RbScS2 (R-3m)
functional: r²SCAN
volume: 24.3 Å^3/atom
experiment: volume 23.98 Å³/atom (293 K, diffraction)

Magnéli phase V4O7
functional: r2SCAN+U+rVV10
volume: 10.1 Å^3/atom
experiment: volume 9.82 Å³/atom (diffraction)

GaSiTe (R-3m)
functional: HSE06
volume: 28.4 Å^3/atom

RhHf7(P2O7)8 (P1)
functional: r²SCAN
volume: 14.2 Å^3/atom

Sb4Te2S (R-3m)
functional: r2SCAN+rVV10
volume: 30.5 Å^3/atom

Mg15HgZn16S32 (I-4m2)
functional: r2SCANh
volume: 21.1 Å^3/atom

Mg2AsN3 (Cmc21)
functional: r²SCAN
volume: 12.0 Å^3/atom

RuTaO4 (I41md)
functional: r²SCAN
volume: 11.2 Å^3/atom

AgZn2AlSe4 (I-4)
functional: r2SCAN+rVV10
volume: 23.4 Å^3/atom

Zn3V2O8 (Cmce)
functional: HSE06
volume: 11.2 Å^3/atom

Zr4NiP (P4/mcc)
functional: GGA-PBEsol
volume: 17.9 Å^3/atom

LiLaAuGe2 (I-4m2)
functional: r²SCAN
volume: 20.0 Å^3/atom